* rubidium sodium sulfide (RbNaS) (P4/nmm), uniaxial [001] strain of +1%: HSE06@PBE theoretical VBM–CBM gap 3.43 eV
* indium aluminum nitride (In7AlN8) (P3m1): HLE17 theoretical VBM–CBM gap 0.46 eV
* MgCd4S2Se3 (Imm2): DD-RSH-CAM theoretical VBM–CBM gap 2.47 eV
* Hg2Mg2Se3Te (P-4m2), -1.6% equibiaxial strain in (100): r²SCAN theoretical VBM–CBM gap 0.55 eV
* B5N2As3 (R3m), at 3 GPa: HSE (remark: doubtful) theoretical VBM–CBM gap 0.43 eV
* TiTaWAg intermetallic (P4mm), cell parameters taken from TiTaWRu: N12-SX theoretical VBM–CBM gap 0.00 eV
* GeTe2 (I4/mcm): r²SCAN theoretical VBM–CBM gap 0.00 eV [experimental value: GeTe2 (amorphous): optical gap 0.85 eV (film, as-deposited, 100 nm thick, Tauc plot)]
* CaY2SnO6 (R3), +3% biaxial strain in the (10-10) plane: B3PW91 theoretical VBM–CBM gap 5.36 eV
* strontium magnesium arsenide (SrMg2As2) (P-3m1), cell parameters taken from SrMg2P2: B3LYP theoretical VBM–CBM gap 2.50 eV
* TaHfMoRh (P4mm), on the lattice of TaNbMoRh: HSE theoretical VBM–CBM gap 0.00 eV
* CGe3 (P-6m2): GGA-PBEsol theoretical VBM–CBM gap 0.00 eV
* lutetium scandium indium fluoride (LuScInF7) (Amm2): LDA theoretical VBM–CBM gap 3.96 eV
* barium strontium oxide (BaSr4O5) (C2/m): HSE theoretical VBM–CBM gap 4.41 eV
* La2Ir2Ni intermetallic (Immm), +4.5% equibiaxial strain in (001): r²SCAN theoretical VBM–CBM gap 0.00 eV
* Cu3GeS4 (I-42m), cell parameters taken from Ag3GeS4: rev-vdW-DF2 theoretical VBM–CBM gap 0.00 eV
* AsBiLa3Sb (C2/c), pressure: 1.5 GPa: LDA theoretical VBM–CBM gap 0.00 eV
* tantalum tungsten molybdenum sulfide (TaWMo2S8) (P3m1), +1% equibiaxial strain in (0001): r2SCAN+D3(BJ) theoretical VBM–CBM gap 0.00 eV
* BaSrCu2S2F2 (P4mm), +3.6% shear strain between [110] and [001]: HSE theoretical VBM–CBM gap 2.90 eV
* gold (Fm-3m), uniaxial [110] strain of +2%: revTPSS theoretical VBM–CBM gap 0.00 eV [experimental value: unstrained Au (Fm-3m): band gap 0 eV (a metal, no gap)]
* calcium strontium arsenide (CaSr2As2) (P-3m1): HSE theoretical VBM–CBM gap 1.16 eV
* Mg4PdAg intermetallic (P4/mmm): HSE theoretical VBM–CBM gap 0.00 eV
* lithium scandium bromide (LiScBr4) (P2/m): HSE06+D3 theoretical VBM–CBM gap 3.67 eV
* defect stannite zinc gallium selenide (I-42m): r²SCAN theoretical VBM–CBM gap 1.60 eV [experimental value: band gap 2.44 eV (defective stannite, single crystal, 0 K, temperature-dependent optical absorption)]
* CSeTa2Te (Cm): r2SCAN+D3(BJ) theoretical VBM–CBM gap 0.00 eV